DFT results

* orthorhombic Ti3TaNb2W3Al3 [Imm2, orthorhombic], +1% biaxial strain parallel to (001): PBEsol (remark: without LO-TO splitting) highest phonon wavenumber at q = 0 (without LO–TO splitting) 339 cm-1
* cubic ordered Mg0.75Cd0.25 [Fm-3m, cubic], with the lattice vectors of Mg3Nd: SOGGA (remark: without LO-TO splitting) highest phonon wavenumber at q = 0 (without LO–TO splitting) 187 cm-1
* orthorhombic InGaAlN3 [Pmm2, orthorhombic]: PBEsol (remark: without LO-TO splitting) highest phonon wavenumber at q = 0 (without LO–TO splitting) 725 cm-1
* MgMnC2O6 [R-3], -1.5% biaxial strain in the (10-10) plane, other dimensions held: HSE06 (remark: without LO-TO splitting) highest phonon wavenumber at q = 0 (without LO–TO splitting) 1501 cm-1
* Bi2O2Te [I4/mmm]: PBEsol (remark: without LO-TO splitting) highest phonon wavenumber at q = 0 (without LO–TO splitting) 395 cm-1
* trigonal InAl5N6 [P3m1, trigonal]: r²SCAN (remark: without LO-TO splitting) highest phonon wavenumber at q = 0 (without LO–TO splitting) 868 cm-1
* GaAl3As3Sb [P3m1], +2.4% biaxial strain in the (0001) plane, other dimensions held: PET-MAD-S 1.6 (machine-learned potential) (remark: without LO-TO splitting) highest phonon wavenumber at q = 0 (without LO–TO splitting) 362 cm-1
* 3R-niobium(IV) selenide [R3m, rhombohedral]: optB88-vdW (remark: without LO-TO splitting) highest phonon wavenumber at q = 0 (without LO–TO splitting) 271 cm-1
* trigonal Ga2Al2N3As [P3m1, trigonal]: r²SCAN (remark: without LO-TO splitting) highest phonon wavenumber at q = 0 (without LO–TO splitting) 704 cm-1
* triclinic Ge3PO4F3 [P1, triclinic]: SevenNet-0 (machine-learned potential) (remark: without LO-TO splitting) highest phonon wavenumber at q = 0 (without LO–TO splitting) 958 cm-1
* Sc6GaN7 [I4/mmm]: PBEsol (remark: without LO-TO splitting) highest phonon wavenumber at q = 0 (without LO–TO splitting) 690 cm-1
* InGa3Al4Sb8 [R3m]: MACE-MPA-0 (machine-learned potential) (remark: without LO-TO splitting) highest phonon wavenumber at q = 0 (without LO–TO splitting) 292 cm-1
* 4H-metallic silver, uniaxially strained by -2.4% along [11-20]: PBEsol (remark: without LO-TO splitting) highest phonon wavenumber at q = 0 (without LO–TO splitting) 179 cm-1
* tetragonal Ga2Se2Te [I41md, tetragonal], uniaxially strained by +1% along [001]: PBEsol (remark: without LO-TO splitting) highest phonon wavenumber at q = 0 (without LO–TO splitting) 282 cm-1
* rhombohedral ordered AlP0.75Sb0.25 [R3m, rhombohedral]: r²SCAN (remark: without LO-TO splitting) highest phonon wavenumber at q = 0 (without LO–TO splitting) 458 cm-1
* orthorhombic platinum digermanide [Pnnm, orthorhombic], +2% biaxial strain parallel to (001): r²SCAN (remark: without LO-TO splitting) highest phonon wavenumber at q = 0 (without LO–TO splitting) 241 cm-1
* rhombohedral LaPdAuAg [R3m, rhombohedral]: PBEsol (remark: without LO-TO splitting) highest phonon wavenumber at q = 0 (without LO–TO splitting) 179 cm-1
* epsilon-molybdic anhydride, +1.5% [001] uniaxial strain, lateral dimensions fixed: rVV10 (remark: without LO-TO splitting) highest phonon wavenumber at q = 0 (without LO–TO splitting) 994 cm-1; vs measured: unstrained MoO3 (α, orthorhombic, Pnma): highest zone-centre phonon 995 cm⁻¹ (powder, Raman-active modes only, Raman scattering)
* tetragonal ordered NaBeAs0.25P0.75 [I4mm, tetragonal], at 3 GPa: r²SCAN (remark: without LO-TO splitting) highest phonon wavenumber at q = 0 (without LO–TO splitting) 607 cm-1
* GaAlPN [P3m1]: PET-OMat-S (machine-learned potential) (remark: without LO-TO splitting) highest phonon wavenumber at q = 0 (without LO–TO splitting) 644 cm-1
* rhombohedral ordered In0.2Ga0.8P0.2As0.8 [R3m, rhombohedral], +1.5% equibiaxial strain in (0001), other strain components zero: PET-OMAD-S+D3(BJ) (machine-learned potential) (remark: without LO-TO splitting) highest phonon wavenumber at q = 0 (without LO–TO splitting) 352 cm-1
* TiMo5 [Cmmm]: r²SCAN (remark: without LO-TO splitting) highest phonon wavenumber at q = 0 (without LO–TO splitting) 287 cm-1
* orthorhombic PtNO2F6 [Cmmm, orthorhombic], at 1.5 GPa: HSE06+D3(BJ) (remark: without LO-TO splitting) highest phonon wavenumber at q = 0 (without LO–TO splitting) 2524 cm-1
* CaCo2O6 [P-31m], +2.25% uniaxial strain along [11-20], other dimensions held: r²SCAN (remark: doubtful: the cells may differ in a second way, such as a distortion that only some of them made, so their differences needn't come from the stated change; without LO-TO splitting) highest phonon wavenumber at q = 0 (without LO–TO splitting) 677 cm-1
* zinc-blende ZnO, uniaxially strained by -1.6% along [110]: CHGNet 0.3.0 (machine-learned potential) (remark: without LO-TO splitting) highest phonon wavenumber at q = 0 (without LO–TO splitting) 352 cm-1; vs measured: ZnO (P63mc): highest zone-centre phonon 552 cm⁻¹ (the silent B1 mode, at 10 K, by inelastic neutron scattering, on a single crystal)
* SiH3Br [Cmc21], at 4 GPa: LDA (remark: without LO-TO splitting) highest phonon wavenumber at q = 0 (without LO–TO splitting) 2233 cm-1
* TlSe-type In0.5Ga0.5Te, at 4 GPa: PBEsol (remark: without LO-TO splitting) highest phonon wavenumber at q = 0 (without LO–TO splitting) 220 cm-1
* rhombohedral Mg4SnSe2Te3 [R3m, rhombohedral], -2% biaxial strain parallel to (0001): PBEsol (remark: without LO-TO splitting) highest phonon wavenumber at q = 0 (without LO–TO splitting) 298 cm-1
* rhombohedral ordered GeS0.5Se0.25Te0.25 [R3m, rhombohedral]: PBEsol (remark: without LO-TO splitting) highest phonon wavenumber at q = 0 (without LO–TO splitting) 240 cm-1
* orthorhombic Au2GeSe3 [Imm2, orthorhombic]: PET-MAD-S 1.6 (machine-learned potential) (remark: without LO-TO splitting) highest phonon wavenumber at q = 0 (without LO–TO splitting) 265 cm-1
* famatinite Cu3SbS4 [I-42m, tetragonal]: PET-MAD-S 1.6 (machine-learned potential) (remark: without LO-TO splitting) highest phonon wavenumber at q = 0 (without LO–TO splitting) 317 cm-1; vs measured: Cu3SbS4 (I-42m): highest zone-centre phonon 344 cm⁻¹ (film, Raman)
* trigonal ordered Mg0.5Zn0.5S0.75Te0.25 [P3m1, trigonal], at 6 GPa: PBEsol (remark: without LO-TO splitting) highest phonon wavenumber at q = 0 (without LO–TO splitting) 434 cm-1